First-principles data

formula & symmetry & system & measured & theory & remark & result \\
\hline
Cs2LiVS4 & Fddd & +2.4% uniaxial strain along [010] & Cs2LiVS4 (Fddd): a = 5.832, b = 13.61, c = 24.177 Å (X-ray diffraction, on the paper's own axes) & PBEsol & - & a-axis lattice constant 5.786 angstrom; unit cell dimension b 13.96 angstrom; cell length c 23.81 angstrom; D_calc 3.122 g/cc; mean NN distance 2.516 angstrom; shortest Cs–neighbor distance in the first coordination shell 3.506 angstrom \\
KLaRu2O6 & P4/mmm & - & - & r2SCAN & - & magnetic moment per atom 0.40 μB per atom \\
TaS2 & - & sheet, -1.6% biaxial strain in its plane & - & PBEsol & - & lowest zone-centre optic mode frequency (negative when imaginary) 232.3 cm-1 \\
tetragonal VTi3O8 & P-4m2 & uniaxial strain ∥ [001]: +3%, transverse dimensions constant & - & LDA & doubtful: the average over energy may be far from the value at the Fermi level itself, and can even change the other way & near-Fermi-level density of states (DOS, window half-width ≈ 0.4 eV) 0.247 states/eV per atom; spin polarisation in the vicinity of the Fermi level 86.56 % \\
orthorhombic InBAlAs3 & Imm2 & - & - & PBEsol & - & formation energy from the elements 0.01 eV atom⁻¹ \\
Cu2O & Pn-3m & - & band gap 2.1 eV (298 K) & HSEsol & - & calculated energy gap 1.91 eV \\
cubic Ni4FeCdO8 & F-43m & - & - & r2SCAN & - & largest atomic spin magnetic moment 3.900 Bohr magnetons \\
tetragonal WSO6 & P4mm & - & - & LDA & doubtful: it includes the strain energy of another functional's geometry & formation energy from the elements -1.70 eV atom⁻¹ \\
rhombohedral InGa2N3 & R3 & under uniaxial strain of +0.8% in the [0001] direction & - & r2SCAN & - & V/N 12.8 Å^3/atom \\
RhCoAs & Pnma & - & a = 5.918, b = 3.746, c = 7.029 Å (diffraction, on the paper's own axes) & PBE & - & a-axis lattice constant 5.952 angstrom; unit cell dimension b 3.787 angstrom; cell length c 7.009 angstrom; D_calc 9.954 g/cc; mean NN distance 2.360 angstrom; shortest As–neighbor distance in the first coordination shell 2.303 angstrom \\
rhombohedral HfSiC2 & R3m & - & - & MACE-MPA-0 (machine-learned potential) & - & lowest zone-centre optic mode frequency (negative when imaginary) 65.94 cm-1 \\
rhombohedral ordered Ge0.125Si0.875 & R3m & under uniaxial strain of +3% in the [0001] direction & - & Tersoff (force field) & - & elastic strain energy 9.265 meV atom⁻¹; applied uniaxial stress (σ > 0 for tension) 4.857 GPa \\
B2 ZnY & Pm-3m & - & Debye temperature 307 K (from the elastic constants, on a single crystal) & PBE & - & Debye temperature from elastic constants 283.2 K \\
HfZr2MoSi4 & Pmmm & at 10 GPa & - & PBE & - & near-Fermi-level density of states (DOS, window half-width ≈ 0.2 eV) 0.531 states/eV per atom \\
monoclinic InSc4YN6 & Cm & +1% (100) biaxial strain & - & r2SCAN & - & a-axis lattice constant 14.09 angstrom; unit cell dimension b 3.295 angstrom; cell length c 6.577 angstrom; D_calc 5.225 g/cc; mean NN distance 2.246 angstrom; shortest N–neighbor distance in the first coordination shell 2.193 angstrom \\
TaSnTiTe6 & - & nanosheet & - & PBEsol & - & calculated energy gap 0.00 eV \\
tetragonal TaAlO4 & P-4m2 & - & - & LDA & - & formation energy from the elements -3.17 eV atom⁻¹ \\
trigonal GeHf3C3Sn & P3m1 & - & - & PBE & - & V/N 18.2 Å^3/atom \\
trigonal ordered Mg0.375Cd0.625 & P3m1 & under uniaxial strain of -3% in the [1-100] direction & - & MACE-MPA-0 (machine-learned potential) & - & V/N 22.4 Å^3/atom \\
cubic Sn2Na & Fd-3m & - & - & PW91 & doubtful & near-Fermi-level density of states (DOS, window half-width ≈ 0.4 eV) 0.566 states/eV per atom \\
rhombohedral SnCs2Br3I3 & R3m & - & SnCs2Br3I3 (cubic, Fm-3m): band gap 1.43 eV & TPSS & - & calculated smallest direct gap 0.966 eV \\
hexagonal VTaN2 & P-6 & - & - & PBEsol & - & V/N 10.3 Å^3/atom \\
monoclinic Mo3WS4Te4 & Pm & +3% (001) biaxial strain & - & PBE & - & electron effective mass 0.72 mₑ \\
trigonal ordered ZnS0.5Se0.5 & P3m1 & - & - & MACE-MPA-0 (machine-learned potential) & without LO-TO splitting & highest phonon wavenumber at q = 0 (without LO–TO splitting) 276 cm-1 \\
PtVSi & P63/mmc & -1.5% biaxial strain in the (0001) plane & - & PBEsol & - & a-axis lattice constant 4.140 angstrom; cell length c 5.374 angstrom; D_calc 11.41 g/cc; mean NN distance 2.489 angstrom; shortest Si–neighbor distance in the first coordination shell 2.390 angstrom; distance from silicon to the furthest atom in its first coordination sphere 2.742 angstrom \\
orthorhombic In3Ag3Au2 & Pmm2 & under uniaxial strain of -1.5% in the [100] direction & - & PBEsol & - & near-Fermi-level density of states (DOS, window half-width ≈ 0.2 eV) 0.266 states/eV per atom; applied uniaxial stress (σ > 0 for tension) -1.000 GPa \\
BaNaAgSnSe4 & C2 & - & - & PBEsol0 & - & calculated smallest direct gap 2.560 eV \\
rhombohedral GaBAsSb & R3m & - & - & LDA & - & D_calc 6.062 g/cc; mean NN distance 2.237 angstrom; a-axis lattice constant 3.279 angstrom; cell length c 24.46 angstrom; average distance from the B site to its 4 nearest neighbors 2.083 angstrom \\
monoclinic In3GaPSb2As & Pm & - & - & PET-OMat-S (machine-learned potential) & - & lowest zone-centre optic mode frequency (negative when imaginary) 37.89 cm-1 \\
trigonal ordered In0.25Ga0.75N & P3m1 & - & - & PBEsol & - & formation energy from the elements -0.38 eV atom⁻¹ \\
monoclinic La3Cs3Si2Cl4 & Cc & - & - & PBE & - & formation energy from the elements -1.24 eV atom⁻¹ \\
orthorhombic Na6Cl5Br & Cmmm & - & - & PBE & - & Debye temperature from elastic constants 282.1 K \\